With HSE06, we obtain for a neutral I vacancy (5-fold site) in Li2MgI4 in Cmmm (42-atom cell, from the pure elements) (remark: doubtful: it includes the strain energy of another functional's geometry) a defect formation energy of 3.5 eV. Calculations on the point defect Ti_{Ag} in AgNCO in Cmcm (8.33% Ti doping) with DSH (remark: doubtful: the moment doesn't fit the electron count, so bands are partly filled on this k-mesh) yield a calculated widest gap near the Fermi level of 1.832 eV, a calculated gap between filled and empty levels of 0.000 eV, a net spin moment of the cell of 1.75 μB and a largest spin moment on one atom of 1.360 μB. In experiments on undoped AgNCO (Cmcm), the optical gap is 4.0 eV (optical). With HSE12s, we obtain for the (100) facet of BiY₄Te₃ in I4/mmm (6.1 Å thick) a work function of 3.4 eV. With HISS, we obtain for the (110) facet of SnCu₂SSe₂ in Cmc2₁ (17.6 Å thick) a calculated band gap of 1.2 eV. Calculations on Cu₃SrGe₂ in C2/m with BEEF-vdW yield a density of states within about 0.4 eV of the Fermi level of 0.403 states/eV per atom. With PBEsol, we obtain for a thin film exposing the (001) face of Cu₄Pt (approx. thickness 7 Å, Co instead of the outermost Cu) a net moment of 0.8 μB per atom. Calculations on SnSc₄GeN in Cmcm with PBEsol yield an energy of formation of -1.1 eV per atom. Calculations on A15 IrV₃ in Pm3̄n with r²SCAN yield a volume of 13 Å³ per atom. When IrV3 (Pm-3n) is measured, the volume is 13.70 Å³/atom (diffraction). Calculations on Zr3Sn in Pm-3m with PBEsol+SOC yield a density of states within about 0.4 eV of the Fermi level of 1.263 states/eV per atom. Calculations on the point defect P_{O} (site 2 of 2) in Ni₄CaO₈ in R3̄m (3.12% P doping) with r²SCAN yield a lattice constant a of 5.666 Å, a lattice constant c of 16.80 Å, a mean distance from the doped site to its 3 nearest neighbours of 2.161 Å and a change in volume per atom of 1.083 %. With r2SCAN+SOC, we obtain for a neutral H interstitial in In5Ga3Te8 in I4/mmm (32-atom cell, from the pure elements) (remark: doubtful: it includes the strain energy of another functional's geometry) a defect formation energy of 0.4 eV. Calculations on CdLiCsO₂ in P1̄ with BLYP+D3(BJ) yield a calculated band gap of 1.7 eV. With r²SCAN, we obtain for the point defect Cl_{Se} (site 2 of 6) in TaZrHfSe₆ in P3m1 (1/24 substitution) a density of states within about 0.4 eV of the Fermi level of 0.336 states/eV per atom. Calculations on NiMgF₅ in C2/c with GW (G0W0@r2SCAN) (remark: not the ground state) yield a calculated gap between filled and empty levels of 3.513 eV. With r²SCAN, we obtain for Ag₄Cs₂BrCl₅ in Amm2 an energy of mixing from CsAg2Br3 and CsAg2Cl3 in the Cmcm structure of 0.273 meV/atom. Calculations on the point defect As_{Ge} in Rh₃BaGe₂ in Imma (1/12 substitution) with r2SCAN+SOC (remark: doubtful: it includes the strain energy of another functional's geometry) yield a substitution energy of -0.3 eV. Calculations on Ti2WNi in P4/mmm with PBEsol yield an elastic constant C13 of 127.5 GPa, an elastic constant C33 of 279.7 GPa, an elastic constant C44 of 64.18 GPa, a Poisson's ratio (Hill average) of 0.348, a longitudinal speed of sound in a polycrystal of 5.238 km/s and a transverse speed of sound in a polycrystal of 2.529 km/s. Calculations on the neutral point defect V_{Zn} (next to 2 La, 1 Rh and 9 Zn) in Zn₁₁RhLa in P1̄ (26 atoms/cell) with r²SCAN yield a mean outward shift of the defect site's first shell of neighbours of -0.034 Å and a largest shift of a host atom of 0.232 Å. Calculations on the point defect Zn_{Te} in h-gallium(II) telluride (1/16 substitution) with rVV10 yield a substitution energy of 1.9 eV. With OFR2, we obtain for the point defect Fe_{Ga} in 3R-silver gallium oxide (1/13 substitution) (remark: doubtful: it includes the strain energy of another functional's geometry) a substitution energy of 1.7 eV. With HSE06, we obtain for Ti12Sn3Pb in Imm2 a calculated band gap of 0.0 eV. With r²SCAN, we obtain for the point defect Se_{S} in a sheet of YSI (1/12 substitution) a substitution energy of 0.5 eV. With r²SCAN, we obtain for the neutral point defect V_{Zn} in Zn₄WHf in F4̄3m (relative to the pure elements, supercell of 24 atoms) a defect formation energy of 2.0 eV. With HSE06, we obtain for a (100) film of La2IrGe (about 11 Å thick (on the ordered crystal's own axes)) a density of states within about 0.2 eV of the Fermi level of 0.580 states/eV per atom.